{"formula": "cotunnite-type CaF₂", "xc": "DFT (r2SCAN)", "density [g/cm³]": 3.52, "decomposition energy ΔEd (compound minus competing phases) [meV atom⁻¹]": 35, "cohesive energy per atom [eV atom⁻¹]": 5.49, "observed": "CaF2 (Fm-3m): cohesive energy = 5.36 eV per atom (heats of formation); CaF2 (cubic, Fm-3m): density = 3.18 g/cm³ (293 K)"}
{"formula": "Pt₄Ir", "sg": "R3̄m", "xc": "DFT (r2SCAN)", "magnetic moment per atom [μB/atom]": 0.00}
{"formula": "RhCu4", "sg": "R-3m", "case": "(01-15) surface", "xc": "DFT (r2SCAN)", "vacuum work function [eV]": 4.88}
{"formula": "Co₃Th", "sg": "R3̄m", "xc": "DFT (r2SCAN)", "computed band gap [eV]": 0.00}
{"formula": "ScLiSi₂", "sg": "Pnma", "xc": "DFT (r2SCAN)", "V/N [Å³/atom]": 16.7}
{"formula": "tetragonal scheelite VBiO₄", "xc": "DFT (r2SCAN)", "formation energy per atom [eV atom⁻¹]": -2.12}
{"formula": "half-Heusler ScAuSn", "sg": "F-43m", "xc": "DFT (r2SCAN)", "computed smallest valence-to-conduction band separation at the same k-point [eV]": 1.43}
{"formula": "CsAs₂Te₄", "sg": "P1", "xc": "r²SCAN+rVV10", "bulk modulus K [GPa]": 14}
{"formula": "NiAsO₃", "sg": "P3̄1m", "case": "(0001) face", "xc": "DFT (r2SCAN)", "surface formation energy [J/m²]": 0.49}
{"formula": "AuSbTe", "sg": "C2/c", "xc": "Meep, on r²SCAN+rVV10 with the gap of HSE06", "wire-grid polarization extinction ratio (PER) at 248 nm [dB]": 21.8, "transmittance of the wire-grid polarizer at 248 nm [%]": 48}
{"formula": "Bi₃SbTe₆", "sg": "P2₁/m", "xc": "r²SCAN, of the electrons alone, at long wavelengths", "birefringence δ": 1.056, "refractive index": 4.565}
{"formula": "alpha-CdSO₄", "xc": "r²SCAN+rVV10", "V/N [Å³/atom]": 12.0, "observed": "volume = 12.12 Å³/atom (diffraction)"}
{"formula": "Nb₂Bi₂PbO₉", "sg": "I4/mmm", "xc": "G0W0 from r²SCAN (with r²SCAN's spin-orbit coupling added)", "smallest direct bandgap in single-shot GW (G₀W₀) with spin–orbit effects [eV]": 3.70, "smallest vertical gap minus band gap by single-shot GW including spin-orbit effects [eV]": 1.20}
{"formula": "Ru₂Y₅O₁₂", "sg": "C2/m", "xc": "DFT (r2SCAN)", "V/N [Å³/atom]": 13.1}
{"formula": "Bi₂MnY₆", "sg": "P6̄2m", "xc": "DFT (r2SCAN)", "largest atom-resolved magnetic moment [Bohr magnetons]": 3.93, "μ0M [T]": 0.06, "absolute DOS spin polarization at EF [%]": 29, "magnetic energy difference ΔE = E_other − EFM (lowest-energy other order) [meV per magnetic atom]": 120}
{"formula": "cubic double perovskite WZnBa₂O₆", "xc": "hybrid DFT (HSE06)", "computed smallest valence-to-conduction band separation at the same k-point [eV]": 4.56, "bandgap calculated with spin–orbit coupling (SOC) [eV]": 4.46}
{"formula": "Tl₂Mg₄Ba", "sg": "P4₂/mnm", "xc": "Meep, on r²SCAN", "wire-grid polarisation extinction ratio for 193 nm light [dB]": -0.4, "wire-grid polarizer transmittance at 193 nm [%]": 20}
{"formula": "K4NaTa5O15", "sg": "Pmm2", "xc": "r²SCANh", "remark": "without LO-TO splitting", "ω_max(Γ) [1/cm]": 932}
{"formula": "Al₂CaSrSi₂N₆", "sg": "P1", "xc": "rev-vdW-DF2", "magnetic moment per atom [μB/atom]": 0.00}
{"formula": "Ta₂CaN₄", "sg": "Ama2", "xc": "r²SCANh", "computed smallest valence-to-conduction band separation at the same k-point [eV]": 2.17, "density [g/cm³]": 9.08, "decomposition energy ΔEd (compound minus competing phases) [meV atom⁻¹]": -31}
{"formula": "Al₂Mo₃Si₄", "sg": "C2", "xc": "DFT (r2SCAN)", "magnetic moment per atom [μB/atom]": 0.00}
{"formula": "V₂TiC₃", "sg": "C2/m", "xc": "DFT (r2SCAN)", "formation energy per atom [eV atom⁻¹]": -0.69}
{"formula": "LaVO4", "sg": "P21/c", "xc": "hybrid DFT (HSE06)", "computed smallest valence-to-conduction band separation at the same k-point [eV]": 5.25, "bandgap calculated with spin–orbit coupling (SOC) [eV]": 5.15, "observed": "band gap = 3.5 eV (monoclinic monazite, powder)"}
{"formula": "Ti2In2N", "sg": "R-3m", "xc": "DFT (r2SCAN)", "width of the photon-energy interval showing hyperbolic behaviour [eV]": 0.00, "metric chroma (C*)": 6, "L* colour parameter": 81.8, "colour coordinate a*": -6, "CIE 1976 colour parameter b*": 0.0, "minimum plasma energy over polarizations [eV]": 2.42}
{"formula": "Be₂CaAs₂", "sg": "P3̄m1", "xc": "DFT (r2SCAN)", "bulk modulus K [GPa]": 75}
{"formula": "Bi₂Ge₂S₅", "sg": "P3̄m1", "xc": "the Bethe-Salpeter equation for an X-ray absorption spectrum (on r²SCAN's bands)", "X-ray absorption cross section at the first maximum of the sulfur K edge from the Bethe–Salpeter equation [Mb]": 0.47}
{"formula": "Sc5GeTe4", "sg": "I4/m", "xc": "DFT (r2SCAN)", "magnetic moment per atom [μB/atom]": 0.00}
{"formula": "Na5Sn2", "sg": "R-3m", "xc": "r²SCAN+rVV10", "formation energy per atom [eV atom⁻¹]": -0.24}
{"formula": "In₃AuSr₂", "sg": "Cm", "xc": "Eliashberg theory (on r²SCAN's linear response, with PBEsol's spin-orbit correction)", "twice the first moment of the Eliashberg function α²F(ω) [meV²]": 41, "r2SCAN logarithmically averaged phonon energy ħω_log, with the spin-orbit coupling correction if any [meV]": 8.2}
{"formula": "Sn₂MgO₃", "sg": "Pnma", "xc": "DFT (r2SCAN)", "formation energy per atom [eV atom⁻¹]": -1.83}
{"formula": "Fe₈O₉", "sg": "P1̄", "xc": "PBEsol+U, on the structure from r²SCAN+U", "high-frequency relative permittivity": 6.64}
{"formula": "CsCl-type MgLa", "xc": "linear response in r²SCAN", "λ": 0.62}